Computed values

| crystal | symmetry | system | method | remark | result | measured |
|---|---|---|---|---|---|---|
| Ga3Al3B2Sb8 | R3m | - | r²SCAN | - | D<sub>calc</sub> 5.057 g/cm^3; average distance from each atom to its closest neighbor 2.522 angstrom; unit-cell edge length a 4.200 angstrom; lattice parameter c 82.91 angstrom; first-shell ⟨d⟩ at the Sb site 2.584 angstrom | - |
| BaMg<sub>2</sub>Cu | R3m | - | MACE-MPA-0 (machine-learned potential) | without LO-TO splitting | highest phonon wavenumber at q = 0 (without LO–TO splitting) 262 cm^-1 | - |
| ordered Mg<sub>0.5</sub>Zn<sub>0.5</sub>S<sub>0.5</sub>Se<sub>0.5</sub> | R3m | - | r²SCAN | without LO-TO splitting | highest phonon wavenumber at q = 0 (without LO–TO splitting) 387 cm^-1 | - |
| tetragonal Rb2ZnGeS4 | I-42m, tetragonal | in the Rb2ZnGeSe4 lattice | optB86b-vdW | - | calculated band gap 2.3 eV | - |
| InAl3P3As | Pmm2 | at 3 GPa | r²SCAN | - | static dielectric constant 10 | - |
| AsTe | I4/mmm | - | HSEsol | - | average volume per atom 26 Å3/atom | - |
| Cu2HgGeS2Te2 | Fmm2 | -0.8% biaxial strain in the (010) plane | r2SCAN+SOC | - | average volume per atom 24 Å3/atom | - |
| CdBeZn<sub>2</sub>S<sub>4</sub> | P3m1 | keeping the MgBeZn<sub>2</sub>S<sub>4</sub> lattice | HSE06 | - | average distance from each atom to its closest neighbor 2.255 angstrom; mean distance between the cadmium site and the 4 closest atoms 2.462 angstrom | - |
| Cu<sub>3</sub>Ge | Pm-3m | - | r²SCAN | - | average volume per atom 12 Å3/atom | - |
| Ca3SbIBr2 | P4/mmm | - | r2SCAN+D3(BJ)+SOC | - | conduction-band effective mass 0.34 m0 | - |
| SiSTe | R-3m | - | HSE06+D3(BJ) | - | bulk elastic modulus 45 GPa | - |
| α-V2O5 | Pmmn | -1% biaxial strain in the (001) plane | GGA-PBEsol | without LO-TO splitting | highest phonon wavenumber at q = 0 (without LO–TO splitting) 1046 cm^-1 | unstrained V2O5 (Pmmn): highest zone-centre phonon = 992 cm⁻¹ (Raman spectroscopy) |
| ZrNbN<sub>2</sub> | Pmmn | - | PET-OMAD-S (machine-learned potential) | - | average volume per atom 11 Å3/atom | - |
| Sr<sub>3</sub>CaAu | Pm-3m | - | rSCAN | - | formation energy per atom -0.3 eV per atom | - |
| Li2AcBSe3S | Cm | - | r²SCAN | - | average S nearest-neighbor distance 1.919 angstrom; average Se nearest-neighbor distance 2.091 angstrom | - |
| GdMnCo<sub>4</sub> | F-43m | - | HSE06 | not the ground state | formation energy per atom -0.1 eV per atom | - |
| SrNiF<sub>6</sub> | R-3m | - | LDA | - | average volume per atom 11 Å3/atom | volume = 12.02 Å³/atom (diffraction) |
| ordered Ge<sub>0.7</sub>Si<sub>0.3</sub> | R3m | (11-20) biaxial strain, ε = +1.6% | GGA-PBEsol | - | min. optical phonon freq. at Γ (imag. as negative) 50.47 cm^-1 | - |
| Ca2Zn2SiGe | P-6m2 | - | r²SCAN | - | bulk elastic modulus 59 GPa | - |
| BeCd<sub>3</sub>S<sub>2</sub>Se<sub>2</sub> | R3m | (10-10) biaxial strain, ε = +1% | r2SCAN+rVV10 | - | total energy per atom referenced to zero strain 1.370 meV/atom; avg. in-plane stress (+ = tension) 0.925 GPa | - |
| TiNi | Pmma | keeping the TiPd lattice | EAM (force field) | - | min. optical phonon freq. at Γ (imag. as negative) 76.33 cm^-1 | - |
| AlB<sub>3</sub>N<sub>4</sub> | P-43m | uniaxial [111] strain of +3% | r²SCAN | without LO-TO splitting | highest phonon wavenumber at q = 0 (without LO–TO splitting) 1029 cm^-1 | - |
| Hf<sub>2</sub>MoSiC<sub>4</sub> | P3m1 | [1-100] axis strained by +2.25%, remaining dimensions unchanged | r2SCAN+SOC | - | density of states within about 0.2 eV of the Fermi energy 0.286 states/eV per atom | - |
| Sn<sub>6</sub>SiO<sub>8</sub> | F-43m | - | DD-r2SCANH | - | photon energy at which the absorption coefficient reaches 10 μm⁻¹ 4.123 eV; optical reflectivity at a wavelength of 589 nm 14.69 %; optical constant n at 589 nm 2.243; optical constant k at λ = 589 nm 0.000; optical constant n at 193 nm 2.013; optical constant k at λ = 193 nm 1.705 | - |